DFT results

Task: estimate the MACE-MPA-0+D3(BJ) (machine-learned potential) result for bromine at the oxygen position (Br_O) in zinc-blende ZnO (1 of 16 replaced).
Answer: substitution energy 2.24 eV

Q: What does r2SCAN give for Ba4Cu3Zn (Pmm2) (remark: doubtful: it relaxed to a cell whose proportions differ from the given one's by over 8%)?
A: The volume is 35.5 Å³ per atom.

Task: estimate the SCAN result for RbKCdSn (Amm2).
Answer: volume 39.4 Å³ per atom

Task: estimate the LDA result for MgBeZnTe₃ (P3m1) (remark: doubtful: it includes the strain energy of another functional's geometry).
Answer: energy of formation -0.46 eV per atom

Q: What does r2SCAN give for RbCuO₂ (C2/c)?
A: The shortest distance between two atoms is 1.827 Å.

Q: What does LDA give for Ir substituting for Co (8-fold site) in Co3Cu2Al8 (Cmmm) (1 in 6)?
A: The density of states within about 0.4 eV of the Fermi level is 0.367 states/eV per atom.

Q: What does PBEsol give for PrRh₂Si₂ (I4/mmm)?
A: The lattice constant a is 4.049 Å, the lattice constant c is 10.02 Å, the density is 8.149 g/cm³, the mean distance to the nearest neighbour is 2.537 Å and the shortest distance between two atoms is 2.392 Å.
In the lab, it shows a = 4.079, c = 10.138 Å (ThCr2Si2-type body-centred tetragonal, single crystal, powder x-ray diffraction).

Task: estimate the PBEsol result for Ir4Cu (I4/m).
Answer: bulk modulus 338 GPa

Q: What does HSE12s give for a (010)-oriented Zr₂N₂O surface (C2/m) (4.3 Å thick)?
A: The electron affinity is 1.89 eV.

Task: estimate the HISS result for the (100) surface of NbRh2Zn (I4/mmm) (4.0 Å film) (remark: doubtful: it includes the strain energy of another functional's geometry).
Answer: surface energy 2.45 J/m²

Q: What does r2SCAN+rVV10 give for the neutral yttrium vacancy (V_Y) in YHfNi₂Al₄ (Amm2) (simulation box of 32 atoms)?
A: The density of states within about 0.4 eV of the Fermi level is 0.422 states/eV per atom.

Q: What does r2SCAN give for a two-dimensional (2D) nanosheet of Bi₄Sb₂SeTe₈?
A: The ionization potential is 5.37 eV.